Formula	Symmetry	Case	Functional	Remark	Result	measured
FeAl	Pm-3m	-	r²SCAN+D3	in its own antiferromagnetic order	net magnetic moment μ 0.00 Bohr magnetons per atom	-
LaB₆	Pm3̄m	-	HSEsol	-	c33 509 GPa; c44 94.1 GPa; c66 94.1 GPa	C44 = 90.1 GPa (single crystal, 300 K, sound velocity)
Fe₂CoGa	F4̄3m	-	HSE06 hybrid DFT	-	heat of formation -0.09 eV per atom	-
D023 HfAl₃	-	-	r²SCAN+D3	-	lattice parameter along the a axis 3.955 Å; cell length c 16.975 Å	a = 3.988, c = 17.157 Å (diffraction)
KSb	P2₁/c	after r2SCAN+rVV10 structural relaxation	r²SCAN+rVV10 with independent particles and HSE06's gap, where absorption reaches 1 per μm	-	theoretical Eg^opt 1.35 eV	band gap = 0.9 eV
CdCl2	R-3m	-	r²SCAN+D4	-	lattice parameter along the a axis 3.845 Å; cell length c 17.636 Å	a = 3.854 Å (CdCl2 type)
K₄Nb₆O₁₇	Pna2₁	-	PBE+D3	-	heat of formation -2.59 eV per atom	-
delafossite CuCrO₂	-	-	r²SCAN+D3	-	B0 176 GPa	bulk modulus = 156.7 GPa (powder, high-pressure X-ray diffraction)